First-principles data

Compound; Symmetry; System; Method; Remark; V/N [Å³ per atom]; observed
MgTi2Ga; I-4m2; -; MACE-MPA-0 (machine-learned potential); -; 17.5; -
orthorhombic SnCl3Br; Pmn21; -; r2SCAN+D3(BJ); -; 32.6; -
trigonal In6P4AsSb; P3m1; under 1.5 GPa; PBEsol; -; 26.5; -
tetragonal Sn2GeSi; I-42d; -; PBEsol; -; 27.7; -
tetragonal SrRu2Ge2; I4/mmm; -; r2SCAN; -; 19.3; -
In2SeS; Cm; -; HSE06+D3; doubtful: it relaxed to a cell whose proportions differ from the given one's by over 8%; 26.8; -
Ti5Co7; P-3m1; -; EAM (force field); -; 13.7; -
tetragonal Mo4Nb; I4/m; -; r2SCAN; -; 16.1; -
Fe3Pd3Mn2; Pmmm; +1.6% biaxial strain in the (001) plane; PBEsol; not the ground state; 13.4; -
tetragonal Hf2ZrVO8; P-42m; -; mBEEF; -; 10.6; -
tetragonal MnFe4Pd2Ni; P4/mmm; -; PBEsol; -; 12.4; -
Sc2Ni2Se7; Fd-3m; -; PET-OMAD-S (machine-learned potential); -; 19.8; -
trigonal Ga3PAsSb; P3m1; uniaxial [0001] strain of -2%; r2SCAN; -; 23.6; -
trigonal TaV5; P-3m1; -; r2SCAN; -; 14.1; -
IrSn4; Ccce; -; PBEsol; -; 22.8; IrSn4 (I41/acd): volume 22.66 Å³/atom (diffraction)
orthorhombic HfTiO4; P212121; -; SevenNet-0 (machine-learned potential); -; 12.2; -
orthorhombic Rh3Zn; Imm2; (100) in-plane biaxial strain of -1.5%; PET-MAD-S 1.6 (machine-learned potential); -; 13.4; -
cubic Ba2FePbO6; Fm-3m; under 9 GPa; r2SCAN; not the ground state; 13.1; -
tetragonal Cu2InMnSe4; I-42m; -; r2SCAN; -; 23.4; -
orthorhombic HfRh5; Cmmm; -; PBEsol; -; 14.4; -
trigonal PbCa2CuSi2O8; P-3m1; -; PBEsol; -; 12.0; -
CoGaAl; P42/mmc; -; PBEsol; -; 14.6; -
tetragonal V5CuCo4; P4/mmm; -; r2SCAN; -; 11.6; -
Na2O; Fd-3m; -; r2SCAN0; -; 40.6; Na2O (Fm-3m): volume 14.25 Å³/atom (diffraction)
Pd6AuCu; P4/mmm; +1.2% uniaxial strain along [001]; MACE-MPA-0 (machine-learned potential); -; 15.4; -
tetragonal TaVP2O10; P4mm; under 6 GPa; N12; -; 10.9; -
C4H6N2Te2Ge; Pmmn; at 3 GPa; r2SCAN+D3(BJ); -; 13.2; -
triclinic C6H10Cl4N4Sn; P-1; -; PET-OMat-S+D3(BJ) (machine-learned potential); -; 13.9; -
Ti2RuFeO6; Cm; -; PBEsol; -; 14.0; -
orthorhombic TiMoNiRu5; Pmm2; -; PBEsol; -; 13.5; -
orthorhombic Y2Cu3RhB4C2; C222; -; MACE-MPA-0 (machine-learned potential); -; 11.6; -
tetragonal RhGa2; P4/mmm; -; optB88-vdW; -; 18.0; -